First-principles data

crystal & symmetry & case & method & remark & result & experimental value \\
\hline
CdZn2Te3 & P3m1 & neutral Zn on the Cd site, 24 atoms/cell & DFT-PBEsol & - & calculated largest Eg near the Fermi energy 0.853 eV; calculated E_LUMO − E_HOMO 0.853 eV & - \\
AlGaN2 & P3m1 & Ga-site Pb, 1 in every 9 substituted & LAK & - & calculated largest Eg near the Fermi energy 1.644 eV; calculated E_LUMO − E_HOMO 0.394 eV & - \\
Cd3HgS4 & Amm2 & Hg-site Al, 1 in every 4 substituted & DFT-PBEsol & - & calculated largest Eg near the Fermi energy 0.660 eV; calculated E_LUMO − E_HOMO 0.000 eV & - \\
magnesium difluoride & P3121 & F-site O, with 5.56% oxygen & DFT-r2SCAN & - & calculated largest Eg near the Fermi energy 3.285 eV; calculated E_LUMO − E_HOMO 2.139 eV & undoped MgF2 (P42/mnm): band gap = 12.4 eV (reflectance) \\
HfSnO4 & F-43m & - & HSE06@PBE & - & calculated largest Eg near the Fermi energy 5.485 eV; calculated E_LUMO − E_HOMO 5.485 eV & - \\
MgCdS2 & R-3m & neutral Mg on the Cd site, 28 atoms/cell & DFT-HSE06 & - & calculated largest Eg near the Fermi energy 2.513 eV; calculated E_LUMO − E_HOMO 2.513 eV & - \\
Ga4TeSe3 & P3m1 & Se-site S (site 2 of 3), 1 in every 12 substituted & HSE06@PBE & doubtful & calculated largest Eg near the Fermi energy 1.271 eV & - \\
Ga2InN3 & R3 & - & optB88-vdW & - & calculated largest Eg near the Fermi energy 0.901 eV; calculated E_LUMO − E_HOMO 0.901 eV & - \\
Cd5ZnSe6 & R3 & - & HSE06@PBE & - & calculated largest Eg near the Fermi energy 1.392 eV; calculated E_LUMO − E_HOMO 1.392 eV & - \\
HfSn2S4Se2 & - & neutral Se on the S site (site 3 of 4) in a sheet, 27 atoms/cell & DFT-HSE06 & - & calculated largest Eg near the Fermi energy 1.483 eV; calculated E_LUMO − E_HOMO 1.483 eV & - \\
Mg2STe & Cm & - & DFT-PBE & - & calculated largest Eg near the Fermi energy 1.892 eV; calculated E_LUMO − E_HOMO 1.892 eV & - \\
Y3ScIn4Al4N12 & P3m1 & neutral Y on the In site (site 1 of 2), 24 atoms/cell & DFT-PBE & - & calculated largest Eg near the Fermi energy 1.446 eV; calculated E_LUMO − E_HOMO 1.446 eV & - \\
spinel dizinc stannate & - & - & DFT-r2SCAN & - & calculated largest Eg near the Fermi energy 1.069 eV; calculated E_LUMO − E_HOMO 1.069 eV & - \\
Al2CTe & R3m & - & DFT-HSE06 & - & calculated largest Eg near the Fermi energy 0.445 eV; calculated E_LUMO − E_HOMO 0.445 eV & - \\
lithium zirconium nitride & P-3m1 & neutral vacancy on the Li sublattice, 45 atoms/cell & DFT-PBE & - & calculated largest Eg near the Fermi energy 1.837 eV; calculated E_LUMO − E_HOMO 0.000 eV & - \\
wurtzite magnesium monoxide & P63mc & neutral O interstitial, 36 atoms/cell & HSE06@PBE & - & calculated largest Eg near the Fermi energy 5.082 eV; calculated E_LUMO − E_HOMO 5.082 eV & undoped MgO (Fm-3m): band gap = 7.67 eV (ground-state structure, not zinc-blende) \\